Pd3Ni5 in P4/mmm was studied in PBEsol, where its volumetric mass density equals 10.54 g cm⁻³, its average nearest-neighbor distance equals 2.505 Å, its lattice parameter a equals 2.628 Å, its c-axis length equals 13.98 Å and its average distance from the Pd site to its 12 nearest neighbors equals 2.608 Å.

Zn4Pd6SnPb in C2/m (on the lattice of Mg4Pd6SnPb) was studied in HSE06, where its computed band gap equals 0.00 eV.

Within r²SCAN+D3(BJ), Bi2Sb2Se3Te3 in R-3m (ordered R-3m structure with 20% unlike-atom pairs) is found to have a computed band gap of 0.25 eV.

CdZn6Se7 in R3m was studied in HSE06, where its CBM effective mass equals 0.13 m_0.

Within r²SCAN+rVV10+SOC, WCr10 in C2/m (biaxial ε∥ = +1%, (010) plane) is found to have a N(E) within ~0.4 eV of EF of 0.668 states/eV per atom.

MgCdZn2Se2S2 in Cm was studied in HSE06, where its computed band gap equals 2.46 eV.

Os2PO5 in I41/amd (ε = -3% along [001], all other strain components zero) was studied in r2SCAN, where its N(E) within ~0.4 eV of EF equals 0.103 states/eV per atom and its stress along the uniaxial loading direction (positive for tension) equals -7.122 GPa.

pyrochlore-type indium disilicate (sheared by +1.8% between the [001] and [110] axes) was studied in HSE06, where its average nearest-neighbor distance equals 1.856 Å, its minimum first-shell distance around In equals 2.034 Å and its longest In–neighbour distance in the first coordination sphere equals 2.043 Å.

Mo2Pt2Se5Te3 in P3m1 was studied in r²SCAN+rVV10, where its Hill shear modulus equals 23.14 GPa, its VRH Young's modulus equals 58.03 GPa, its stiffness matrix element C11 equals 129.5 GPa, its stiffness matrix element C12 equals 33.71 GPa, its stiffness matrix element C13 equals 23.22 GPa and its stiffness matrix element C33 equals 29.34 GPa.

Ta3Rh5 in Cmmm (-1.2% biaxial strain in the (010) plane) was studied in r2SCAN, where its longest Ta–neighbour distance in the first coordination sphere equals 3.041 Å and its strain perpendicular to the (010) plane equals 1.368 %.

Within PET-OMAD-S (machine-learned potential), δ′-Ti2N in I41/amd (+0.75% biaxial strain in the (110) plane) is found to have a volume per atom of 12.4 A^3/atom. Measurements on unstrained Ti2N (I41/amd) find a volume of 12.58 Å³/atom (diffraction).

Within PET-OMat-S (machine-learned potential), CuAuBiSn2 in P3m1 is found to have a ΔEf of 0.02 eV per atom.

Rb3TeO3F3 in R3 (in the Cs3TeO3F3 lattice) was studied in r2SCAN, where its B0 equals 15 GPa.

scandium(III) selenide in Fddd (-1.5% uniaxial strain parallel to [001]) was studied in PBEsol, where its volume per atom equals 23.0 A^3/atom.

RhSn in P213 was studied in r2SCAN, where its N(E) within ~0.2 eV of EF equals 0.264 states/eV per atom.

Ga4SnSb2Te in Fmm2 (+2.4% biaxial strain in the (001) plane, other dimensions held) was studied in HSE06, where its strain energy equals 12.85 meV atom⁻¹ and its mean biaxial stress (tension positive) equals 2.263 GPa.

V2Cr2C3 in C2/m was studied in MACE-MPA-0 (machine-learned potential), where its B0 equals 260 GPa.

Within PET-MAD-S 1.6 (machine-learned potential), LaRu2GeSi in I4mm is found to have a stiffness matrix element C44 of 47.07 GPa, a Poisson's ratio from the Hill-averaged bulk and shear moduli of 0.296, an isotropic aggregate VP of 4.358 km/s, a polycrystalline transverse sound velocity of 2.347 km/s and a Debye temperature derived from elastic moduli of 295.3 K.

Within r2SCAN, Zr5WZn2 in I4/mmm (in the Ti5WZn2 lattice) is found to have a B0 of 215 GPa.

Within optB86b-vdW, WAu2 in P6/mmm is found to have a volume per atom of 16.7 A^3/atom.

Fe7Ga in I4/mmm was studied in PBEsol+DMFT, where its largest lasting magnetic moment of any d shell in the paramagnetic regime equals 2.271 Bohr magnetons and its largest unscreened (instantaneous) d-shell local moment equals 2.577 Bohr magnetons.

K2FeF5 in P4/mmm was studied in r2SCAN, where its magnetic moment per atom equals 0.00 μ_B/atom.

Within PBEsol, TaNbW6 in P4/mmm (biaxial ε∥ = +1%, (001) plane) (remark: doubtful: the k-mesh, or the interpolation on it, may be too coarse) is found to have a N(E) within ~0.2 eV of EF of 0.371 states/eV per atom.

Within HSE06, MgPbZn2Te4 in Amm2 is found to have a computed band gap of 0.90 eV.